First-principles data

r2SCAN gives Ti3V2Si3 (space group P63/mcm) (-1.5% biaxial strain in the (10-10) plane) a lattice parameter c of 4.851 Å, a density of 4.899 g/cm3, a mean nearest-neighbour (NN) spacing of 2.509 Å, a shortest bond length from Ti to its first coordination sphere of 2.534 Å, a maximum distance from Ti to its first-shell neighbors of 3.160 Å and a strain component in the direction normal to (101̄0) of 0.981 %.
PBEsol gives lithium nitride hydride (space group No. 88) ((100)-plane biaxial strain: -1%) a lattice parameter c of 9.714 Å, a density of 1.257 g/cm3, a mean nearest-neighbour (NN) spacing of 1.939 Å, a shortest bond length from Li to its first coordination sphere of 1.915 Å and a maximum distance from Li to its first-shell neighbors of 2.175 Å. As measured, unstrained Li4NH (tetragonal low-temperature phase, I41/a) has a = 4.886, c = 9.918 Å (298 K, powder XRD).
PBEsol gives CoFe intermetallic (space group No. 164) ((101̄0)-plane biaxial strain: -0.5%) (remark: doubtful) a lattice parameter c of 7.820 Å, a density of 9.387 g/cm3, a mean nearest-neighbour (NN) spacing of 2.392 Å, a shortest bond length from Co to its first coordination sphere of 2.419 Å, a maximum distance from Co to its first-shell neighbors of 2.454 Å and a strain component in the direction normal to (101̄0) of 0.258 %. Measurements on unstrained CoFe (wairauite, Pm-3m) find a density of 8.2 g/cm³.
PBEsol predicts that TiMoCN (space group No. 156) ((101̄0)-plane biaxial strain: -1.2%) has a lattice parameter c of 10.84 Å, a density of 7.156 g/cm3, a mean nearest-neighbour (NN) spacing of 2.127 Å, a shortest bond length from N to its first coordination sphere of 2.142 Å, a maximum distance from N to its first-shell neighbors of 2.206 Å and a strain component in the direction normal to (101̄0) of 0.701 %.
PBEsol predicts that Cd2SeTe (space group R3m) (remark: doubtful) has a lattice parameter c of 21.80 Å.
PBE gives Ti4Co5Ni (space group P4/mmm) (+2.4% uniaxial strain along [100]) a lattice parameter c of 13.94 Å, a density of 7.161 g/cm3, a mean nearest-neighbour (NN) spacing of 2.522 Å, a shortest bond length from Co to its first coordination sphere of 2.476 Å, a maximum distance from Co to its first-shell neighbors of 3.074 Å and a mean lateral strain ε_lat of -1.473 %.
PBE+D3(BJ) gives indium bismuth fluoride (In₂BiF) (space group No. 129) ((001)-plane biaxial strain: -2.4%) (remark: doubtful) a lattice parameter c of 12.41 Å and a strain component in the direction normal to (001) of 0.996 %.
PBE gives strontium titanium ruthenium oxide (Sr₂TiRuO₆) (space group No. 123) (under uniaxial strain of +1.5% in the [100] direction) a lattice parameter c of 3.878 Å, a density of 5.653 g/cm3, a mean nearest-neighbour (NN) spacing of 2.122 Å, a shortest bond length from O to its first coordination sphere of 1.939 Å, a maximum distance from O to its first-shell neighbors of 2.014 Å and a mean lateral strain ε_lat of -0.389 %.
PBEsol gives lanthanum ruthenium silicide (LaRu₃Si₂) (space group No. 191) ((101̄0)-plane biaxial strain: -1%) a lattice parameter c of 3.538 Å, a density of 8.536 g/cm3, a mean nearest-neighbour (NN) spacing of 2.538 Å, a shortest bond length from La to its first coordination sphere of 3.231 Å, a maximum distance from La to its first-shell neighbors of 3.538 Å and a strain component in the direction normal to (101̄0) of 0.973 %. In the lab, unstrained LaRu3Si2 (P6/mmm) shows a = 5.676, c = 3.558 Å (powder XRD at room temperature).
PBEsol predicts that ordered GaTe₀.₅Se₀.₅ (space group No. 166) ((112̄0)-plane biaxial strain: +1%) has a lattice parameter c of 19.72 Å, a density of 6.396 g/cm3, a mean nearest-neighbour (NN) spacing of 2.784 Å, a shortest bond length from Te to its first coordination sphere of 2.875 Å, a maximum distance from Te to its first-shell neighbors of 2.893 Å and a strain component in the direction normal to (112̄0) of -0.785 %.
r2SCAN gives cesium platinum carbide (Cs₂PtC₂) (space group No. 164) ((101̄0)-plane biaxial strain: -0.75%) a lattice parameter c of 5.174 Å, a density of 5.529 g/cm3, a mean nearest-neighbour (NN) spacing of 2.225 Å, a shortest bond length from C to its first coordination sphere of 1.266 Å, a maximum distance from C to its first-shell neighbors of 1.266 Å and a strain component in the direction normal to (101̄0) of 0.709 %. In experiments on unstrained Cs2PtC2 (P-3m1), a = 5.63, c = 5.229 Å (diffraction).
PBE+D3(BJ) predicts that AlBP2 (space group P-6m2) (remark: doubtful) has a lattice parameter c of 6.785 Å.